DFT results

InGaAl₂O₆ (Cm), -3% biaxial strain in the (010) plane by PBEsol → lattice constant a 11.97 Å, lattice constant b 3.136 Å, lattice constant c 5.682 Å, density 5.343 g/cm³, mean distance to the nearest neighbour 1.830 Å, shortest distance from Ga to its first shell of neighbours 1.804 Å
titanium trisulfide (P2₁/m), -1.5% biaxial strain in the (001) plane by PET-MAD-S 1.6+D3(BJ) (machine-learned potential) → energy relative to the unstrained cell 3.900 meV/atom, mean in-plane stress, positive in tension -2.332 GPa
ordered Sc₀.₅Al₀.₅N (P4/mmm), -1.6% biaxial strain in the (110) plane by PBEsol → lowest optical phonon at the zone centre (negative if imaginary) 138.9 cm⁻¹
ThCu2Pb2 (P4/nmm) by PET-MAD-S 1.6 (machine-learned potential) (remark: without LO-TO splitting) → top optical phonon 212 cm-1
HfTiO2S2 (Cmmm) by PBEsol → volume 15.2 Å³/atom
HfZrVN3 (Imm2), -1% biaxial strain in the (001) plane by PBE → calculated band gap 0.00 eV
InAlPAs (R3m), +2% biaxial strain in the (0001) plane, other dimensions held by PET-OMAD-S+D3(BJ) (machine-learned potential) → lowest optical phonon at the zone centre (negative if imaginary) 62.51 cm⁻¹
Fe₂Co₄InSi (R3̄m), +3% biaxial strain in the (0001) plane by MACE-MPA-0 (machine-learned potential) → volume 12.7 Å³/atom
ErFe₂SiC (Cmcm) by PBE → volume 12.9 Å³/atom
ordered Hf₀.₇₅Zr₀.₂₅O₂ (Amm2), on the lattice of Hf3TiO8 by PBEsol → mean electron mass 0.95 m_e
MoRu3 (Pm-3m) by PET-OMat-S (machine-learned potential) → shear modulus (Hill average) 138.5 GPa, Young's modulus (Hill average) 357.3 GPa, elastic constant C11 394.3 GPa, elastic constant C12 227.2 GPa, elastic constant C44 194.4 GPa, Poisson's ratio (Hill average) 0.289
pyrite-type PdS2 (Pa-3) by HSE03 → calculated band gap 0.00 eV; vs observed: PdS2 (Pbca): band gap 0.7 eV